At the WC level, monoclinic SnSi2O6 (No. 5) shows a theoretical Eg (direct) of 3.264 eV.
At the PBE+D3 level, trigonal InCuS2 (No. 156) shows an atomic volume of 21 Å3/atom. Experiment gives InCuS2 (I-42d) a volume of 21.20 Å³/atom (diffraction).
At the DFT-PBE level, orthorhombic WNbSi4 (No. 38) (+0.75% biaxial strain in the (010) plane) shows a unit-cell edge length a of 4.169 angstrom, a cell length b of 3.269 angstrom, a c-axis lattice parameter of 12.86 angstrom, a ρ_calc of 7.376 g/cm^3, a mean nearest-neighbour distance of 2.640 angstrom and a minimum distance from Nb to its nearest neighbors of 2.701 angstrom.
At the DFT-PBE level, CaBi2SnO6 (R-3) (-0.75% biaxial strain in the (0001) plane) shows a unit-cell edge length a of 6.053 angstrom, a c-axis lattice parameter of 14.55 angstrom, a ρ_calc of 7.258 g/cm^3, a mean nearest-neighbour distance of 2.171 angstrom, a minimum distance from O to its nearest neighbors of 2.099 angstrom and a longest O–neighbour distance in the first coordination sphere of 2.478 angstrom.
At the DFT-r2SCAN level, LaTaO4 (P2/c) shows a me* of 1.62 mₑ.
According to DFT-PBE, orthorhombic TiZrSn2O6 (No. 38) (remark: without LO-TO splitting) has a top zone-centre optical mode of 692 cm-1.
According to HSE06@PBE, orthorhombic ZrHfY4O10 (No. 38) (+2.25% biaxial strain in the (100) plane) has a theoretical electronic band gap of 5.7 eV.
According to PBEsol+D3(BJ), kesterite-type SnHgCu2Se4 (-2% biaxial strain in the (001) plane) has an atomic volume of 24 Å3/atom. In experiments on unstrained SnHgCu2Se4 (I-42m), the volume is 24.25 Å³/atom (diffraction).